Hf₂VPt (space group P4/mmm, No. 123); DFT-PBEsol; volume per atom: 17.3 Å^3/atom
Pb₄Sn₃S₇ (space group R3m, No. 160); DFT (r2SCAN); volume per atom: 25.8 Å^3/atom
ScInGaTiO6 (space group R3); hybrid DFT (HSE06); volume per atom: 11.2 Å^3/atom
orthorhombic tridymite (SiO2) (space group C2221), +1.6% biaxial strain in the (010) plane; DFT (r2SCAN); volume per atom: 15.4 Å^3/atom; vs measured: unstrained SiO2 (C2221): volume = 15.08 Å³/atom (diffraction)
MgSc₂SnO₆ (space group P3̄m1, No. 164); MACE-MPA-0+D3(BJ) (machine-learned potential); volume per atom: 12.9 Å^3/atom
Zr₄Ni₅Au₃Sn₄ (space group P4̄3m, No. 215); vdW-DF2; volume per atom: 19.1 Å^3/atom
gallium(III) selenide (space group P6₁, No. 169); DFT-PBEsol; volume per atom: 24.6 Å^3/atom; vs measured: Ga2Se3 (Cc): volume = 24.56 Å³/atom (diffraction)
Na₂AgAuSe₂ (space group P6̄m2, No. 187); DFT (LDA); volume per atom: 21.1 Å^3/atom
FeAu7 (space group I4/mmm); hybrid DFT (HSE06); volume per atom: 17.3 Å^3/atom
TiGeO₄ (space group I4̄m2, No. 119); hybrid DFT (HSE06); volume per atom: 10.9 Å^3/atom
Ti₃Ir₂PdZnIn₂ (space group Amm2, No. 38); DFT-PBEsol; volume per atom: 16.1 Å^3/atom
NbPt₃ (space group Pm3̄m, No. 221), -1.5% uniaxial strain along [001]; DFT-PBEsol; volume per atom: 15.3 Å^3/atom; vs measured: unstrained NbPt3 (P21/m): volume = 15.35 Å³/atom (diffraction)